Within PET-MAD-S 1.6+D3(BJ) (machine-learned potential), ordered In0.5Ga0.5Br3 (C2) is found to have a cell volume per atom of 29.3 Å^3/atom.
When unstrained In2Ag (I4/mcm) is measured, the volume is 22.17 Å³/atom (diffraction). Within r²SCAN+D4+SOC, CuAl2-type In2Ag (-3% (110) biaxial strain) is found to have a cell volume per atom of 21.7 Å^3/atom.
Experimentally, MgAgAs (F-43m) has a volume of 20.25 Å³/atom (diffraction). MgAgAs (P4/nmm) was studied in rMS-RPBEl, where its cell volume per atom equals 19.2 Å^3/atom.
Within PBEsol, Ga2Ta (P4/mmm) is found to have a cell volume per atom of 20.1 Å^3/atom.
NiCu3In2 (P-3m1) was studied in HISS, where its cell volume per atom equals 14.5 Å^3/atom.
ZnCo2V (I4/mmm) was studied in PET-OMat-S (machine-learned potential), where its cell volume per atom equals 11.7 Å^3/atom.
Within HSE06+D3, CdPb2I6 (P-31m) (pressurized to 1.5 GPa) is found to have a cell volume per atom of 38.1 Å^3/atom.
In experiments on ZrGeTe (P4/nmm), the volume is 21.42 Å³/atom (diffraction). Within MS-PBEl, ZrGeTe (P4/nmm) is found to have a cell volume per atom of 21.4 Å^3/atom.
Within HSEsol+SOC, ordered Ta5Mo0.5W0.5 (C2/m) is found to have a cell volume per atom of 17.3 Å^3/atom.
PtRuP (F-43m) was studied in PBEsol, where its cell volume per atom equals 14.2 Å^3/atom.
Within optPBE-vdW, Ca2Ga2Se5 (P-3m1) is found to have a cell volume per atom of 27.2 Å^3/atom.
Within r2SCAN, InGa2N3 (P3m1) (+2.4% biaxial strain in the (0001) plane) is found to have a cell volume per atom of 13.3 Å^3/atom.
Within OFR2, InCuSb (P3m1) is found to have a cell volume per atom of 22.0 Å^3/atom.
Within MACE-MPA-0 (machine-learned potential), Ru3Sb2 (P-3m1) is found to have a cell volume per atom of 17.9 Å^3/atom.
Within GFN1-xTB (tight binding), ZnCu2Br4 (P-42m) (pressurized to 1.5 GPa) is found to have a cell volume per atom of 25.5 Å^3/atom.
SnGe (R-3m) (at 1 GPa) was studied in r2SCAN, where its cell volume per atom equals 28.6 Å^3/atom.
Within AM05, Al2La2Se3S (Pm) is found to have a cell volume per atom of 22.7 Å^3/atom.
VMnAl2 (F-43m) (-1% uniaxial strain along [110]) was studied in PET-OMat-S (machine-learned potential), where its cell volume per atom equals 13.0 Å^3/atom.
PbSe2 (I4/mcm) (at 0.5 GPa) was studied in PBEsol, where its cell volume per atom equals 25.9 Å^3/atom.
Within r2SCAN, Al3Zn2IrY3 (P-62m) is found to have a cell volume per atom of 20.0 Å^3/atom.
Within r2SCAN, CuPd2Zn (Fm-3m) (-1.6% (110) biaxial strain) is found to have a cell volume per atom of 13.3 Å^3/atom.
PbZr2Ba3O9 (P-3m1) was studied in HSE06, where its cell volume per atom equals 15.0 Å^3/atom.
Within r2SCAN, Al2CuAgO4 (P-6m2) (-2.4% (0001) biaxial strain) is found to have a cell volume per atom of 10.0 Å^3/atom.
ZnTi2N MAX phase (uniaxially strained by +1.2% along [1-100]) was studied in r²SCAN+rVV10, where its cell volume per atom equals 13.0 Å^3/atom.
Within PBEsol, In3ZnBa (I4mm) is found to have a cell volume per atom of 26.5 Å^3/atom.
SnS2 (R-3m) (+1.6% (0001) biaxial strain) was studied in rVV10, where its cell volume per atom equals 24.0 Å^3/atom.
Hf3S3Se2Te (P3m1) was studied in r²SCAN+D3(BJ), where its cell volume per atom equals 24.6 Å^3/atom.
Experiment gives unstrained PtFe (P4/mmm) a volume of 13.70 Å³/atom (diffraction). Within r²SCAN+rVV10, fct PtFe (uniaxially strained by +2% along [100]) is found to have a cell volume per atom of 13.9 Å^3/atom.
When C2HgN2S2 (C2/m) at ambient pressure is measured, the volume is 20.12 Å³/atom (diffraction). C2HgN2S2 (C2/m) (at 1.5 GPa) was studied in r²SCAN+D3(BJ), where its cell volume per atom equals 18.0 Å^3/atom.
Within PET-MAD-S 1.6 (machine-learned potential), InSnRbBr2Cl4 (C2) (remark: doubtful: it relaxed to a cell whose proportions differ from the given one's by over 8%) is found to have a cell volume per atom of 34.7 Å^3/atom.
Ag3VS3Se (R3m) was studied in HSE06, where its cell volume per atom equals 28.4 Å^3/atom.
In the lab, In2Au (Fm-3m) shows a volume of 22.91 Å³/atom (diffraction). In2Au (P4/nmm) was studied in PBEsol, where its cell volume per atom equals 22.3 Å^3/atom.